DFT results

We ran DFT (PBE) on the (010) surface plane of GeSi₂ (space group No. 74) (5.8 Å film, hydrogen-capped) and found that its electron affinity is 3.12 eV.
When a neutral N vacancy (next to 1 B) in AlBN2 (space group R3m) (28-atom cell) is calculated with PBE0, the theoretical widest gap near the Fermi level is 2.854 eV, the theoretical gap between filled and empty levels is 1.720 eV, the net spin moment of the cell is 1 μB and the largest spin moment on one atom is 0.274 μB.
We ran DFT (PBEsol) on the (112̄0) surface plane of AgAl (space group No. 166) (10.2 Å film) and found that its density of states within about 0.2 eV of the Fermi level is 0.384 states/eV per atom.
We ran DFT (PBE) on the (010) surface of PtNiSi2 (space group Pmc21) (5.9 Å film) and found that its surface energy is 1.93 J/m².
We ran DFT-LDA on a neutral titanium monovacancy in ordered Zr₀.₅Ti₀.₅N (space group No. 123) (32-atom cell) and found that its density of states within about 0.4 eV of the Fermi level is 0.395 states/eV per atom.
When Sc₆TaNbO₁₄ (space group No. 5) is calculated with r2SCAN meta-GGA, the formation energy is -3.56 eV per atom.
In experiments on CdF2 (fluorite, Fm-3m), the electron affinity is 4 eV (single crystal, photoemission yield). We ran HSE06@PBE on the (111) surface plane of cubic cadmium(II) fluoride (15.8 Å film) and found that its electron affinity is 4.93 eV.
We ran r2SCAN meta-GGA on BaSr₃Ca₂Mo₂O₁₂ (space group No. 115) (remark: doubtful) and found that its hole mass (harmonic mean over directions) is 1.644 m_e.
We ran HSEsol on an ultrathin sheet of As₂Se₃ (arsenic selenide) and found that its electron affinity is 3.58 eV.
When the (112̄0) surface plane of GaAlAsSb (space group No. 156) (4.2 Å film) is calculated with DFT-LDA, the ionization energy is 5.39 eV.
We ran HSEsol on the (010) surface plane of TiGeO₄ (space group No. 65) (13.0 Å film) and found that its theoretical smallest direct gap is 2.833 eV.
When LiSrCa3GaAs4 (space group Cm) is calculated with HSE06@PBE, the theoretical band gap is 0.70 eV.
Experimentally, bulk BiTeI (P-3m1) has a band gap of 0.38 eV. When a sheet of BiTeI (space group P3m1) (1 layer) is calculated with HSEsol, the theoretical smallest direct gap is 2.569 eV.
When ReSTe (space group F-43m) is calculated with DFT (PBEsol), the formation energy is -0.42 eV per atom.
We ran r2SCAN meta-GGA on the (001) surface plane of B1 titanium monocarbide (12.9 Å film) and found that its density of states within about 0.2 eV of the Fermi level is 0.132 states/eV per atom.
We ran PET-OMat-S (machine-learned potential) on Ni₃Ge₂ (space group No. 187) and found that its volume is 13.2 Å³ per atom.
When the (112̄0) surface plane of CuPt-ordered InP₀.₅As₀.₅ (10.6 Å film) is calculated with DFT (PBEsol), the ionization energy is 5.01 eV.
When a germanium dopant on an antimony site in C1b NiMnSb (25% Ge) is calculated with r2SCAN meta-GGA, the density of states within about 0.4 eV of the Fermi level is 0.341 states/eV per atom, the spin polarisation near the Fermi level is 42.14 %, the net spin moment of the cell is 15.45 μB and the largest spin moment on one atom is 3.926 μB.
We ran SCAN on Al substituting for Ge (next to 1 Ge and 3 Si) in Ge3Si (space group P63mc) (under -1.6% of biaxial strain in the (0001) plane, 1 in 24) (remark: doubtful: it includes the strain energy of another functional's geometry) and found that its substitution energy is 0.45 eV.
When a silicon dopant on a gallium site (site 1 of 4) in 4H-gallium(II) selenide (4.17% Si) is calculated with DFT-LDA (remark: doubtful), the net spin moment of the cell is 0.001 μB and the largest spin moment on one atom is 0.000 μB.
We ran DFT-LDA on the (11-20) surface of LaY (space group P-6m2) (8.9 Å film) and found that its work function is 3.09 eV.
When the (112̄0) surface plane of MgIn₂N₂ (space group No. 166) (6.7 Å film) is calculated with DFT (PBE), the work function is 4.07 eV.
We ran SevenNet-0 (machine-learned potential) on SnGeSb₄Te₅S₃ (space group No. 8) (remark: doubtful: it includes the strain energy of another functional's geometry) and found that its formation energy is -0.17 eV per atom.
In the lab, CuCrS2 (R3m) shows a band gap of 0.83 eV (nanostructure, UV-vis-NIR absorption). We ran r2SCAN meta-GGA on CuCrS2 (space group R3m) and found that its theoretical widest gap near the Fermi level is 0.575 eV and its theoretical gap between filled and empty levels is 0.575 eV.